Computed values

SCAN gives Cu2HgIn2S5 (space group Cm) (remark: doubtful: it includes the strain energy of another functional's geometry) a formation energy per atom of -0.55 eV atom⁻¹.

DFT-HSE06 gives Pt5GaP (space group P4/mmm) (on the lattice of Pt5SnP) (remark: without LO-TO splitting) a highest-frequency Γ mode without LO–TO splitting of 326 cm⁻¹.

DFT (LDA) predicts that ordered Ga0.625Al0.375Sb (space group P3m1, trigonal) has a formation energy per atom of -0.16 eV atom⁻¹.

DFT (LDA) gives ordered In0.6Ga0.4P0.8Sb0.2 (space group Cm, monoclinic) (strained +2.25% in shear between [100] and [010]) a computed Eg (direct) of 0.225 eV.

LC-ωPBE predicts that NaCdAs (space group F-43m, cubic) has a computed energy gap of 4.48 eV.

r²SCAN+rVV10+SOC gives ordered Si0.5Ge0.3Sn0.2 (space group R3m, rhombohedral) a formation energy per atom of 0.09 eV atom⁻¹.

PET-OMAD-S+D3(BJ) (machine-learned potential) gives LiYSe2 (space group P-3m1, trigonal) an incompressibility of 46 GPa.

N12 predicts that NbZr3Ti2N6 (space group P-3m1, trigonal) has a formation energy per atom of -1.52 eV atom⁻¹.

PET-OMat-S (machine-learned potential) predicts that Zr4MoAl3 (space group I4/mmm) has a volume per atom of 19.2 Å³ per atom.

DFT-r2SCAN gives PtAg2Cu (space group Cmmm) a volume per atom of 15.4 Å³ per atom.

DFT-r2SCAN gives BaSrCuGe (space group R3m, rhombohedral) a N(E) within ~0.2 eV of EF of 0.671 states/eV per atom, a ⟨vF⟩ of 3.128 10⁵ m/s, a directionally averaged bare plasma frequency of 2.483 eV, a Drude plasma frequency for light polarized in the basal plane of 2.918 eV, an unscreened plasma frequency along c of 1.208 eV and a ⟨ρλ⟩ (orientational average) of 29.68 10⁻¹⁶ Ω m².

DFT-PBEsol gives Ni2AuIn (space group P4/mmm, tetragonal) (remark: doubtful) a N(E) within ~0.2 eV of EF of 0.340 states/eV per atom and a ⟨vF⟩ of 3.424 10⁵ m/s.

MS-PBEl predicts that Sc2MoSi5 (space group I4mm, tetragonal) has a computed energy gap of 0.00 eV.

r²SCAN+D3(BJ) gives PtCl3I (space group C2/m, monoclinic) ((001) plane strained biaxially by -2.4%) a volume per atom of 24.7 Å³ per atom.

rVV10 gives CaHfTiPt2 (space group I-4m2, tetragonal) (remark: doubtful: it includes the strain energy of another functional's geometry) a formation energy per atom of -0.79 eV atom⁻¹.

DFT-PBEsol gives TaRh (space group Cmcm) a wavenumber of the lowest-lying optical phonon at the Brillouin zone centre (negative if imaginary) of 89.37 cm⁻¹.

DFT-r2SCAN predicts that In5Ga2P5As2 (space group R3m, rhombohedral) (3 GPa) has a computed energy gap of 0.68 eV.

DFT-PBEsol gives HfNbTi2N2 (space group Pm, monoclinic) a N(E) within ~0.2 eV of EF of 0.455 states/eV per atom, a G_VRH of 115.2 GPa, a Young's modulus (Voigt–Reuss–Hill average) of 293.7 GPa, a directionally averaged bare plasma frequency of 3.276 eV, a ⟨ρλ⟩ (orientational average) of 16.29 10⁻¹⁶ Ω m² and a νH of 0.275.

DFT-PBEsol gives Ta2ZrTiN4 (space group P3m1) (remark: without LO-TO splitting) a highest-frequency Γ mode without LO–TO splitting of 677 cm⁻¹.

DFT-PBEsol gives Ni2AgSn (space group Cmcm, orthorhombic) a computed energy gap of 0.00 eV.

TPSS predicts that YPdAs (space group F-43m, cubic) (remark: doubtful: the gap is so narrow that the bands may be inverted) has an orientationally averaged effective hole mass (harmonic average) of 0.080 m_e.

DFT-PBEsol gives VRh (space group Cmmm) a volume per atom of 13.2 Å³ per atom. In experiments on VRh (P4/mmm), the volume is 13.58 Å³/atom (diffraction).

EAM (force field) gives Ta2NiAl3 (space group P63/mmc, hexagonal) (5 GPa) (remark: doubtful: it relaxed to a cell whose proportions differ from the given one's by over 8%) a volume per atom of 15.4 Å³ per atom.

DFT-r2SCAN predicts that NbPt2 (space group Immm) (+3% uniaxial strain along [010]) has a distance from Nb to its farthest first-shell neighbor of 2.838 angstrom and a ⟨ε⊥⟩ of -1.090 %.

PET-OMat-S (machine-learned potential) gives Y2ZrP3 (space group I4/mmm, tetragonal) ((001) plane strained biaxially by -1%) (remark: without LO-TO splitting) a highest-frequency Γ mode without LO–TO splitting of 320 cm⁻¹.

PET-MAD-S 1.6 (machine-learned potential) gives ε-TiO ((10-10) plane strained biaxially by -0.8%) (remark: without LO-TO splitting) a highest-frequency Γ mode without LO–TO splitting of 600 cm⁻¹.

DFT-r2SCAN gives CaMgAu2 (space group P4/mmm, tetragonal) a lattice constant a of 3.449 angstrom, a unit-cell parameter c of 6.894 angstrom, a calculated density of 9.278 g/cm³, a mean nearest-neighbour distance of 2.926 angstrom and a mean Ca–neighbor distance (14 nearest neighbors) of 3.264 angstrom.

SCAN+rVV10 gives SnBiTe3 (space group R-3, rhombohedral) a formation energy per atom of -0.11 eV atom⁻¹.

DFT-r2SCAN gives SnSiGe5C (space group Pm) a formation energy per atom of 0.33 eV atom⁻¹.

DFT-PBEsol gives Ba2V3O9 (space group P21, monoclinic) (remark: without LO-TO splitting) a highest-frequency Γ mode without LO–TO splitting of 913 cm⁻¹.

AM05 gives Hf2Zr4TiVN4 (space group Imm2) (remark: doubtful: it includes the strain energy of another functional's geometry) a formation energy per atom of -1.39 eV atom⁻¹.

DFT-r2SCAN gives In2AlN3 (space group P3m1) (at 10 GPa) (remark: without LO-TO splitting) a highest-frequency Γ mode without LO–TO splitting of 811 cm⁻¹.